| crystal | space group | experiment | method | remark | result |
|---|---|---|---|---|---|
| LiEu<sub>2</sub>GaSn<sub>2</sub> | P3m1 | - | r2SCAN+rVV10 | the magnetic order is undecided | magnetic moment per atom 2.3 Bohr magnetons per atom |
| β-BaZn<sub>2</sub>As<sub>2</sub> | - | band gap = 0.23 eV (tetragonal ThCr2Si2-type (beta), ceramic, four-probe dc conductivity) | PBE | - | calculated bandgap 0.0 eV |
| LaIr<sub>2</sub>B<sub>2</sub> | I4/mmm | - | r2SCAN | - | modulus of elasticity in shear 94 GPa; elastic modulus 233 GPa |
| Ca<sub>2</sub>PdCuAs<sub>2</sub> | P-6m2 | - | r2SCAN | - | enthalpy of formation -1.0 eV/atom |
| Cu<sub>2</sub>Be | I4/mcm | - | r2SCAN | - | bulk modulus B<sub>0</sub> 150 GPa |
| WMn<sub>3</sub>B<sub>4</sub> | Cm | - | r2SCAN | - | maximum local moment m<sub>max</sub> 2.52 μ_B; magnetization 1.15 T; absolute DOS spin polarization at E<sub>F</sub> 20 %; energy change from FM to the most stable non-FM ordering 65 meV per magnetic atom |
| AcBr<sub>3</sub> (actinium bromide) | P6<sub>3</sub>/m | volume = 33.06 Å³/atom (diffraction) | r2SCAN+rVV10 | - | average volume per atom 33 Å³/atom |
| BaCuAl<sub>4</sub>Ge<sub>2</sub> | P4/mmm | - | r2SCAN | - | density 4.57 g/cc; decomposition energy (negative if stable) -1 meV/atom; cohesive energy of the solid 3.90 eV/atom; total DOS at the Fermi energy 0.20 per eV per atom |
| tetragonal Mn2OIBr | I4mm | - | r2SCAN | - | density 4.60 g/cc; cohesive energy of the solid 3.68 eV/atom |
| CaMgPb | Pnma | - | PBE | - | enthalpy of formation -0.4 eV/atom |
| LiNdS<sub>2</sub> | Pmma | - | r2SCAN | - | density 3.90 g/cc; total DOS at the Fermi energy 0.115 per eV per atom |
| Ba<sub>2</sub>CoF<sub>6</sub> | I4/mmm | - | r2SCAN | - | enthalpy of formation -3.5 eV/atom |
| Zr2Mo2I5Cl9 | P1 | - | r2SCAN+U | - | calculated smallest direct gap 2.37 eV |
| Na2NiO2 | Cmc21 | - | PBE | - | magnetic moment per atom 0.0 Bohr magnetons per atom |
| SrNbO<sub>2</sub>N (strontium niobium oxynitride) | I2<sub>1</sub>2<sub>1</sub>2<sub>1</sub> | SrNbO2N (alloy, I4/mcm): band gap = 1.9 eV (optical absorption edge) | r2SCANh | - | calculated smallest direct gap 1.43 eV; density 5.77 g/cc; decomposition energy (negative if stable) 19 meV/atom |
| CaCeMoO<sub>6</sub> | P-1 | - | r2SCAN+U | - | magnetic moment per atom 0.0 Bohr magnetons per atom |